Q: What does LDA give for InAlAsSb (space group R3m)?
A: The modulus of rigidity (Hill average) is 29.86 GPa, the E_Hill is 76.39 GPa, the single-crystal elastic constant C11 is 103.8 GPa, the single-crystal elastic constant C12 is 37.53 GPa, the single-crystal elastic constant C13 is 31.46 GPa and the single-crystal elastic constant C33 is 110.3 GPa.

In experiments on Ag (Fm-3m), the shear modulus is 30 GPa (fcc), the Young's modulus is 82.7 GPa (isotropic), the C11 is 120 GPa (fcc, single crystal, 298 K), the C12 is 92 GPa (cubic, 298 K), the C44 is 46.1 GPa and the Poisson's ratio is 0.364 (293 K).
Task: estimate the EAM (force field) result for Ag.
Answer: modulus of rigidity (Hill average) 29.87 GPa, E_Hill 81.78 GPa, single-crystal elastic constant C11 124.8 GPa, single-crystal elastic constant C12 93.82 GPa, single-crystal elastic constant C44 46.28 GPa and Poisson's ratio (Hill) 0.369

Task: estimate the MACE-MPA-0 (machine-learned potential) result for Y5Al3O12 (space group P-1).
Answer: modulus of rigidity (Hill average) 84.71 GPa and E_Hill 217.6 GPa

Q: What does PET-OMAD-S (machine-learned potential) give for BiIn₃Se₂Te₄ (space group Imm2)?
A: The modulus of rigidity (Hill average) is 13.28 GPa, the E_Hill is 36.41 GPa, the Poisson's ratio (Hill) is 0.371, the polycrystalline P-wave velocity is 3.013 km/s, the polycrystalline transverse sound velocity is 1.362 km/s and the θD from the mean sound velocity is 150.0 K.

Q: What does EAM (force field) give for PtCu5Al2 (space group R-3m)?
A: The modulus of rigidity (Hill average) is 25.88 GPa, the E_Hill is 71.36 GPa, the single-crystal elastic constant C11 is 173.9 GPa, the single-crystal elastic constant C12 is 74.67 GPa, the single-crystal elastic constant C13 is 47.85 GPa and the single-crystal elastic constant C33 is 194.9 GPa.

Task: estimate the PET-OMAD-S (machine-learned potential) result for Pb₃SSeTe (space group Cm).
Answer: modulus of rigidity (Hill average) 16.43 GPa, E_Hill 43.15 GPa, Poisson's ratio (Hill) 0.314, polycrystalline P-wave velocity 2.743 km/s, polycrystalline transverse sound velocity 1.429 km/s and θD from the mean sound velocity 153.9 K

In experiments on Ta (Im-3m), the shear modulus is 69.2 GPa (bcc), the Young's modulus is 186 GPa (body-centered cubic, 298 K), the C11 is 261 GPa (bcc), the C12 is 161 GPa (single crystal, 300 K), the C44 is 82 GPa (bcc) and the Poisson's ratio is 0.35 (bcc, soft annealed).
Q: What does EAM (force field) give for bcc Ta?
A: The modulus of rigidity (Hill average) is 68.18 GPa, the E_Hill is 182.9 GPa, the single-crystal elastic constant C11 is 261.0 GPa, the single-crystal elastic constant C12 is 158.1 GPa, the single-crystal elastic constant C44 is 82.33 GPa and the Poisson's ratio (Hill) is 0.342.

Q: What does PET-MAD-S 1.6+D3(BJ) (machine-learned potential) give for HfZr₂S₆ (space group P3̄m1)?
A: The modulus of rigidity (Hill average) is 24.82 GPa, the E_Hill is 61.27 GPa, the single-crystal elastic constant C11 is 137.7 GPa, the single-crystal elastic constant C12 is 24.77 GPa, the single-crystal elastic constant C13 is 10.40 GPa and the single-crystal elastic constant C33 is 40.69 GPa.

Q: What does PET-MAD-S 1.6+D3(BJ) (machine-learned potential) give for In₈P₃As₅ (space group R3m)?
A: The modulus of rigidity (Hill average) is 25.79 GPa, the E_Hill is 67.83 GPa, the single-crystal elastic constant C11 is 101.5 GPa, the single-crystal elastic constant C12 is 44.10 GPa, the single-crystal elastic constant C13 is 37.07 GPa and the single-crystal elastic constant C33 is 111.1 GPa.

Q: What does SevenNet-l3i5 (machine-learned potential) give for MnFe₂Co₈Ni (space group Cmm2)?
A: The modulus of rigidity (Hill average) is 84.41 GPa and the E_Hill is 222.7 GPa.

In experiments on Ge (Fd-3m) at ambient pressure, the shear modulus is 52 GPa (300 K, sqrt(C44(C11-C12)/2) from single-crystal constants), the Young's modulus is 128 GPa and the Poisson's ratio is 0.278 (close to -s12/s11, cube-axis value). In experiments on Ge (cubic, Fd-3m) at ambient pressure, the C11 is 126 GPa (single crystal). In experiments on Ge (diamond structure, Fd-3m) at ambient pressure, the C44 is 67.1 GPa. In experiments on Ge (diamond, Fd-3m) at ambient pressure, the C12 is 48 GPa.
Task: estimate the GFN1-xTB (tight binding) result for Ge (at p = 1.5 GPa).
Answer: modulus of rigidity (Hill average) 35.29 GPa, E_Hill 91.96 GPa, single-crystal elastic constant C11 114.0 GPa, single-crystal elastic constant C12 59.57 GPa, single-crystal elastic constant C44 41.99 GPa and Poisson's ratio (Hill) 0.303

Task: estimate the PBE result for Rb2Cs2Se3S3 (space group Cm).
Answer: modulus of rigidity (Hill average) 5.70 GPa, E_Hill 14.62 GPa, Poisson's ratio (Hill) 0.281, polycrystalline P-wave velocity 2.307 km/s and polycrystalline transverse sound velocity 1.273 km/s